{"compound": "triclinic Mg8Ni3Mn2O13", "space_group": "#1", "system": "temperature: 300", "method": "HSE06", "fractional four-phonon scattering rate Γ_4/Γ_tot of heat-carrying phonons at 300 K from the HSE06 Boltzmann transport equation (BTE) [%]": 3.0, "thermal-conductivity-weighted median phonon mean free path at 300 K from HSE06 BTE calculations [nm]": 82.1}
{"compound": "NiAs-type PtBi", "space_group": "P63/mmc", "method": "r2SCAN+rVV10", "current spin polarization (I_maj − I_min)/(I_maj + I_min) [%]": 0.00, "root mean square Fermi velocity [10⁵ m/s]": 10.29, "lowest Drude plasma frequency in any crystal direction [eV]": 6.61, "resistivity–MFP product [10⁻¹⁶ Ω m²]": 9.8, "ρ_0λ along the optimal transport axis [10⁻¹⁶ Ω m²]": 8.9, "resistivity times electron mean free path along the axis where the product is largest [10⁻¹⁶ Ω m²]": 12.3}
{"compound": "3C-SiC", "space_group": "F-43m", "system": "temperature: 300, grain: 20", "method": "r2SCAN", "κ_L along the highest-κ direction at 300 K (r2SCAN, BTE) [W m⁻¹ K⁻¹]": 491.78, "r2SCAN-BTE orientationally averaged lattice thermal conductivity at 300 K in the isotopically pure limit [W m⁻¹ K⁻¹]": 572.03, "relative weight of four-phonon processes in the scattering of heat-conducting phonons at 300 K (r2SCAN Boltzmann transport) [%]": 1.3, "κ-weighted median phonon MFP (r2SCAN, BTE, 300 K) [nm]": 516.1, "phononic thermal conductivity κ_ph parallel to the crystallographic a axis at 300 K from the BTE at the r2SCAN level [W m⁻¹ K⁻¹]": 491.78, "lattice thermal conductivity along the b axis at 300 K (BTE, r2SCAN) [W m⁻¹ K⁻¹]": 491.78, "experimental value": "thermal conductivity 490 W/(m K) (β (3C), single crystal, 300 K)"}
{"compound": "monoclinic RuAsSe", "space_group": "#14", "method": "r2SCAN+rVV10", "enthalpy of formation [eV atom⁻¹]": -0.56}
{"compound": "TiO2-II", "space_group": "Pbcn", "method": "the Bethe-Salpeter equation (on r2SCAN's bands)", "S_1 exciton binding energy (BSE) [eV]": 0.460, "E(first bright exciton) − E(S_1) [meV]": 0.000, "energy of the first non-dark singlet exciton relative to the lowest singlet [meV]": 0.000, "total oscillator strength f_tot of the first bright exciton [per nm³]": 3.60, "f_osc (first bright exciton, optimal polarization) [per nm³]": 10.8, "singlet–triplet exchange splitting of the lowest exciton [meV]": 42.7, "experimental value": "TiO2 (P42/mnm): exciton binding 0.004 eV (by wavelength-modulated optical absorption, on a single crystal)"}
{"compound": "hexagonal Hf5Ge3C(10-10)", "space_group": "#193", "method": "r2SCAN", "work function [eV]": 4.40}
{"compound": "zircon-type lutetium phosphate", "space_group": "#141", "method": "r2SCAN", "V/N [Å³/atom]": 11.5, "experimental value": "volume 11.40 Å³/atom (diffraction)"}
{"compound": "rhombohedral Ti2Mo2C3", "space_group": "#166", "method": "r2SCAN", "decomposition energy ΔE_d (compound minus competing phases) [meV per atom]": 23, "total density of states (TDOS) at E_F [per eV per atom]": 0.46}